First-principles data

## A-type Lu$_2$O$_3$ (space group P$\bar{3}$m1)
MACE-MPA-0 (machine-learned potential) results
cell volume per atom: 13 Å^3/atom
experiment: Lu2O3 (I213): volume = 13.94 Å³/atom (diffraction)

## BaPbBiSbS$_6$ (space group Cm)
vdW-DF-cx results
cell volume per atom: 27 Å^3/atom

## GeBi2Te4 (space group R3m)
rVV10 results
cell volume per atom: 34 Å^3/atom
experiment: GeBi2Te4 (R-3m): volume = 29.61 Å³/atom (diffraction)

## LiAgNb$_2$O$_6$ (space group R3)
DFT (PBE) results
cell volume per atom: 13 Å^3/atom

## MgGeO$_3$ (space group R32)
DFT (PBE) results
cell volume per atom: 10 Å^3/atom
experiment: MgGeO3 (C2/c): volume = 10.88 Å³/atom (293 K, diffraction)

## SiGe$_3$N$_4$O$_2$ (space group P1)
DFT (PBE) results
cell volume per atom: 14 Å^3/atom

## TaSiC$_2$ (space group P$\bar{4}$m2)
DFT (PBE) results
cell volume per atom: 13 Å^3/atom

## AlGaMgS4 (space group R3m)
PBE+D3(BJ) results
cell volume per atom: 20 Å^3/atom

## NiAl$_3$ (space group P2$_1$/m)
MEAM (force field) results
remark: doubtful: it relaxed to a cell whose proportions differ from the given one's by over 8%
cell volume per atom: 15 Å^3/atom

## SnO$_2$ (space group P3$_2$21)
MACE-MPA-0 (machine-learned potential) results
cell volume per atom: 19 Å^3/atom
experiment: SnO2 (P42/mnm): volume = 11.91 Å³/atom (diffraction)

## MgCdTe2 (space group R3m)
PET-OMAD-S (machine-learned potential) results
cell volume per atom: 34 Å^3/atom

## B31 NiSi
MACE-MPA-0 (machine-learned potential) results
cell volume per atom: 12 Å^3/atom
experiment: volume = 12.15 Å³/atom (diffraction)

## Cd$_4$ZnTe$_5$ (space group Imm2)
PET-OMat-S (machine-learned potential) results
cell volume per atom: 35 Å^3/atom

## Hf$_2$CN (space group R$\bar{3}$m)
PET-OMAD-S (machine-learned potential) results
cell volume per atom: 12 Å^3/atom

## TeS$_2$ (space group C2)
PBE+D3(BJ) results
cell volume per atom: 25 Å^3/atom

## LiInNb$_2$N$_4$ (space group F222)
DFT (PBEsol) results
cell volume per atom: 11 Å^3/atom

## MgZnGa$_4$O$_8$ (space group F$\bar{4}$3m)
GFN1-xTB (tight binding) results
cell volume per atom: 11 Å^3/atom

## TiMoN$_2$ (space group P$\bar{6}$)
PET-OMat-S (machine-learned potential) results
cell volume per atom: 11 Å^3/atom

## Ga$_4$SbP$_3$ (space group P$\bar{4}$3m)
optB88-vdW results
cell volume per atom: 23 Å^3/atom

## Sr$_3$Ca$_3$Au$_2$Hg$_2$ (space group Amm2)
PET-OMAD-S (machine-learned potential) results
cell volume per atom: 30 Å^3/atom

## GaAl (space group Aem2)
DFT (PBE) results
cell volume per atom: 20 Å^3/atom

## CuAu-ordered InGaSb2 (space group P-4m2)
DFT (PBE) results
cell volume per atom: 33 Å^3/atom

## monoclinic Cr$_3$Se$_4$ (space group C2/m)
PET-OMat-S (machine-learned potential) results
cell volume per atom: 20 Å^3/atom

## In$_9$AlGa$_2$Te$_3$Se$_9$ (space group P31m)
PBE+D3(BJ) results
cell volume per atom: 29 Å^3/atom

## Sn$_2$GeSi$_5$ (space group Amm2)
DFT (PBEsol) results
cell volume per atom: 24 Å^3/atom

## HgZnS$_2$ (space group P3m1)
Stillinger-Weber (force field) results
cell volume per atom: 22 Å^3/atom

## monoclinic YNbO$_4$
PET-OMat-S (machine-learned potential) results
cell volume per atom: 13 Å^3/atom
experiment: volume = 12.36 Å³/atom (diffraction)

## gamma-GaSe (space group R3m)
SevenNet-0+D3(BJ) (machine-learned potential) results
cell volume per atom: 25 Å^3/atom
experiment: GaSe (P63/mmc): volume = 24.13 Å³/atom (diffraction)

## WMoS4 (space group P-6m2)
MACE-MPA-0+D3(BJ) (machine-learned potential) results
cell volume per atom: 18 Å^3/atom

## TiNbO$_4$ (space group I$\bar{4}$m2)
DFT (PBE) results
cell volume per atom: 13 Å^3/atom

## La$_4$Y$_2$O$_9$ (space group C2/m)
SevenNet-l3i5 (machine-learned potential) results
cell volume per atom: 16 Å^3/atom

## InAlPSb (space group P3m1)
DFT (PBE) results
cell volume per atom: 28 Å^3/atom